{"compound": "orthorhombic PbO", "method": "LDA", "computed band gap [eV]": 1.99, "experiment": "band gap 2.7 eV (at an unstated temperature)"}
{"compound": "monoclinic ordered Hf0.5Zr0.5O2", "space_group": "P21/c", "system": "(001) surface plane, 10.8 Å film", "method": "HSE06@PBE", "computed band gap [eV]": 5.31}
{"compound": "tetragonal CaGeN2", "space_group": "I-42d", "method": "HSE06@PBE", "computed band gap [eV]": 4.06}
{"compound": "tetragonal YSc2N3", "space_group": "I4/mmm", "system": "(110) surface plane, 9.3 Å film", "method": "r²SCAN", "computed band gap [eV]": 0.45}
{"compound": "Hf2CN", "space_group": "P4/mmm", "method": "revPBE", "computed band gap [eV]": 0.00}
{"compound": "orthorhombic InB3Sb4", "space_group": "Pmm2", "method": "PBE+D3(BJ)", "computed band gap [eV]": 0.00}
{"compound": "rhombohedral ordered In0.5Al1.5O3", "space_group": "R3", "method": "GW (G0W0@PBE)", "computed band gap [eV]": 5.56}
{"compound": "Sn2STe", "space_group": "R-3m", "method": "HSE", "remark": "doubtful: the step to a band edge, which was taken from another method's bands, may not hold here", "computed band gap [eV]": 0.00}
{"compound": "tetragonal Al3PAs2", "space_group": "I-4m2", "system": "(100) surface plane, 10.0 Å film", "method": "HSE06@PBE", "computed band gap [eV]": 1.54}
{"compound": "rhombohedral ordered Ga0.8Al0.2P", "space_group": "R3m", "system": "(11-20) surface plane, 7.7 Å film", "method": "r²SCAN", "computed band gap [eV]": 1.49}
{"compound": "rhombohedral GeBiSbTe4", "space_group": "R3m", "method": "HSE", "computed band gap [eV]": 0.64, "experiment": "GeBiSbTe4 (trigonal, R-3m): band gap 0.2 eV"}
{"compound": "tetragonal CuInTe2", "space_group": "P-4m2", "method": "r²SCAN+D3(BJ)", "remark": "doubtful: so small a gap may close between the k-points", "computed band gap [eV]": 0.10, "experiment": "CuInTe2 (I-42d): band gap 0.95 eV"}
{"compound": "Be3ZnO4", "system": "(010) film, about 10 Å thick (on the ordered crystal's own axes), with S for the outermost O", "method": "GGA-PBE", "computed band gap [eV]": 0.00}
{"compound": "hexagonal Na3Bi", "space_group": "P63/mmc", "system": "(0001) surface plane, 9.6 Å film", "method": "WC", "computed band gap [eV]": 0.18, "experiment": "Na3Bi (6-layer polytype, P63/mmc): band gap 0.07 eV (film, 3 layers, 4.5 K, scanning tunnelling spectroscopy)"}
{"compound": "GaAlNAs", "space_group": "R3m", "system": "(11-20) surface, 3.5 Å film", "method": "GGA-PBEsol", "computed band gap [eV]": 2.18}
{"compound": "monoclinic Bi3SbTe6", "space_group": "Cm", "method": "PBE+D3(BJ)", "computed band gap [eV]": 0.16}